Computed values

- YAlO3 [R-3c]: MACE-MPA-0 (machine-learned potential) E_f -3.43 eV per atom; vs experimental value: YAlO3 (perovskite, Pnma): formation enthalpy -1813.4 kJ/mol (298 K)
- NbTa2CN2 [Amm2]: DFT-LDA N(E) within ~0.4 eV of E_F 0.255 states/eV per atom
- PbBr2 (lead bromide) [P42/mnm]: DFT (PBE) lattice parameter a 7.180 Å, c lattice constant 4.621 Å, volumetric mass density 5.116 g/cm3, mean nearest-neighbour (NN) spacing 3.064 Å, average distance between Br and its 3 nearest neighbours 3.064 Å; vs experimental value: PbBr2 (Pnma): density 6.667 g/cm³
- alpha-SnS [Pnma]: HSE06@PBE computed E_gap 1.24 eV; vs experimental value: band gap 1.1 eV
- CoI2 (cobalt(II) iodide), 2D sheet: rev-vdW-DF2 lattice parameter a 3.828 Å, mean nearest-neighbour (NN) spacing 2.648 Å, thickness between the outermost atoms 2.917 Å
- alpha-tungsten trioxide [P4/nmm]: DFT (PBEsol) volume 13.9 Å³ per atom; vs experimental value: volume 13.83 Å³/atom (diffraction)
- ZrCl4 [P2/c]: MACE-MPA-0+D3(BJ) (machine-learned potential) volume 28.4 Å³ per atom; vs experimental value: volume 27.82 Å³/atom (diffraction)
- BiSbSeTe2, 2D sheet: PET-OMat-S (machine-learned potential) (remark: doubtful: it includes the strain energy of another functional's geometry) E_f -0.24 eV per atom
- InS (indium monosulfide), 2D sheet, bilayer, 180° twist, S above a hollow site: HSE06 hybrid DFT ionization potential 6.55 eV
- ordered TiNiSi0.5Ge0.5 [R3m], (1,1) superlattice: DFT-LDA volume 13.9 Å³ per atom
- Al3Ga3P2As2Sb2 [Pm], 1 + 1 superlattice: DFT (PBE) (remark: doubtful: it includes the strain energy of another functional's geometry) E_f -0.30 eV per atom
- NiSO, 2D sheet, double layer, interlayer rotation 180°, O at the Ni top site: rev-vdW-DF2 N(E) within ~0.2 eV of E_F 0.414 states/eV per atom, adhesion energy between the two layers 0.562 J/m^2